Task: estimate the revTPSS result for KAlSe2 (potassium aluminum selenide) (space group I4/mcm, #140).
Answer: CBM effective mass 0.23 m_0

Task: estimate the vdW-DF2 result for the Sr-Au-Bi compound Sr2Au2Bi (space group Immm, #71).
Answer: N(E) within ~0.2 eV of E_F 0.404 states/eV per atom

Q: What does GLLB-SC give for SnBi4S7 (tin bismuth sulfide) (space group P-3m1, #164)?
A: The CBM effective mass is 0.28 m_0.

Q: What does GGA-PBEsol give for MgHg2S3 (magnesium mercury sulfide) (space group Cm, #8) (ordered Imm2 structure)?
A: The strong-absorption onset (α = 10 μm⁻¹) is 2.101 eV, the optical reflectance for 589 nm light is 26.36 %, the n at 589 nm is 3.028, the 589 nm extinction coefficient is 0.471, the n at 193 nm is 2.326 and the 193 nm extinction coefficient is 1.540.

Q: What does N12 give for BiNiNO (space group P4/nmm, #129) (at 6 gigapascals)?
A: The cell volume per atom is 12.5 Å³/atom.

Q: What does DFT-LDA give for MgCd2Se2Te (space group P3m1, #156)?
A: The CBM effective mass is 0.07 m_0.

Q: What does r²SCAN+rVV10 give for Sn2S2SeTe (space group Cm, #8)?
A: The formation energy is -0.38 eV per atom.

Q: What does PET-OMAD-S (machine-learned potential) give for Hg7Se5Te2 (space group R3m, #160)?
A: The cell volume per atom is 30.5 Å³/atom.

Task: estimate the r²SCAN+D4 result for C10H2F4O2S (space group P-1) (at 1 GPa).
Answer: cell volume per atom 10.9 Å³/atom
Experimentally, C10H2F4O2S (P-1) at ambient pressure has a volume of 11.88 Å³/atom (120 K, diffraction).

Task: estimate the r²SCAN+rVV10 result for HfPoSe4 (space group P2/m, #10).
Answer: hole eff. mass (directional harmonic avg.) 0.395 m_0

Q: What does optB88-vdW give for the Hf-Fe-Cu compound HfFe4Cu (space group F-43m, #216)?
A: The calculated electronic band gap is 0.00 eV.

Task: estimate the r²SCAN result for BaMoO4 (space group I41/a) (at 16 GPa).
Answer: bulk modulus B 126 GPa
In the lab, BaMoO4 (scheelite, I41/a) shows a bulk modulus of 56 GPa (high-pressure synchrotron powder X-ray diffraction).

Task: estimate the r²SCAN result for LaMn2Si2C (space group P4/mmm) (spins alternating (001) planes).
Answer: net magnetic moment μ 0.00 Bohr magnetons per atom

Task: estimate the GGA-PBEsol result for wurtzite AlAs (space group P6_3mc, #186) (ε_[0001] = -1%, uniaxial).
Answer: hole eff. mass (directional harmonic avg.) 0.263 m_0, strain energy 0.974 meV atom⁻¹ and σ_uniaxial (tensile > 0) -1.324 GPa

Q: What does DFT-LDA give for Mg4Sn3GeAs8 (space group P1) (+2% uniaxial strain along [001])?
A: The CBM effective mass is 0.05 m_0.

Q: What does r²SCAN give for ζ′-SnAu5 ((0001) in-plane biaxial strain of -3%)?
A: The cell volume per atom is 18.0 Å³/atom.
Experimentally, unstrained SnAu5 (R32) has a volume of 17.88 Å³/atom (diffraction).

Q: What does PBEsol+DMFT give for the Mn-Ni-Ga compound MnNi5Ga6 (space group Immm, #71) (remark: not the ground state)?
A: The largest local d moment surviving at long times in the paramagnet is 1.724 μ_B, the largest instantaneous d-shell magnetic moment is 2.469 μ_B and the quasiparticle mass enhancement is 2.420.

Q: What does PET-OMAD-S (machine-learned potential) give for Rb2TeCl4Br2 (space group I4/mmm, #139)?
A: The cell volume per atom is 31.3 Å³/atom.

Q: What does r²SCAN give for HCoOCl (space group P63mc) (spins parallel)?
A: The calculated electronic band gap is 0.00 eV.

Task: estimate the r²SCAN result for the Hf-Nb-Co compound Hf5NbCo4 (space group P4/mmm, #123).
Answer: theoretical density 12.10 g/cc, mean NN distance 2.769 Å, unit-cell edge length a 3.162 Å, cell length c 16.76 Å and mean Nb-site bond distance (CN = 8) 3.009 Å

Task: estimate the GGA-PBEsol result for SnSi3C2Ge2 (space group Cm, #8) (at 6 gigapascals).
Answer: cell volume per atom 15.1 Å³/atom

Task: estimate the HSE result for GaSe2 (gallium selenide) (space group P1, #1).
Answer: cell volume per atom 27.0 Å³/atom

Task: estimate the MN15-L result for the Mn-Pt-Cu compound Mn3Pt12Cu (space group P4/mmm, #123).
Answer: net magnetic moment μ 0.86 Bohr magnetons per atom

Task: estimate the HSEsol result for HfWO5 (space group Cm).
Answer: calculated E_g (direct) 2.108 eV

Q: What does GGA-PBEsol give for ZnCd3STeSe2 (space group Amm2, #38)?
A: The formation energy is -0.49 eV per atom.

Task: estimate the PET-MAD-S 1.6+D3(BJ) (machine-learned potential) result for Cd3BeS2Se2 (space group R3m, #160).
Answer: formation energy -0.80 eV per atom

Task: estimate the rev-vdW-DF2 result for Li2Pb2STeF2 (space group P4mm, #99).
Answer: strong-absorption onset (α = 10 μm⁻¹) 2.595 eV, optical reflectance for 589 nm light 27.79 %, n at 589 nm 3.226, 589 nm extinction coefficient 0.101, n at 193 nm 1.525 and 193 nm extinction coefficient 1.794

Q: What does revTPSS give for Sc4Si5Ge3 (space group Cm, #8)?
A: The N(E) within ~0.4 eV of E_F is 0.400 states/eV per atom.

Q: What does DFT-LDA give for the Nb-Pd compound Nb3Pd (space group Pm-3n, #223)?
A: The calculated electronic band gap is 0.00 eV.

Q: What does HSE give for Ag2HfSe3 (silver hafnium selenide) (space group C2/m, #12)?
A: The calculated electronic band gap is 1.59 eV.

Q: What does OFR2 give for Ta4Zr2TiHfGe4 (space group P4mm, #99) (ε_[100] = -1%, uniaxial)?
A: The calculated electronic band gap is 0.00 eV.

Q: What does r²SCAN+D3(BJ) give for Ga3Se2S (space group P3m1) (+0.75% biaxial strain in the (0001) plane)?
A: The CBM effective mass is 0.20 m_0.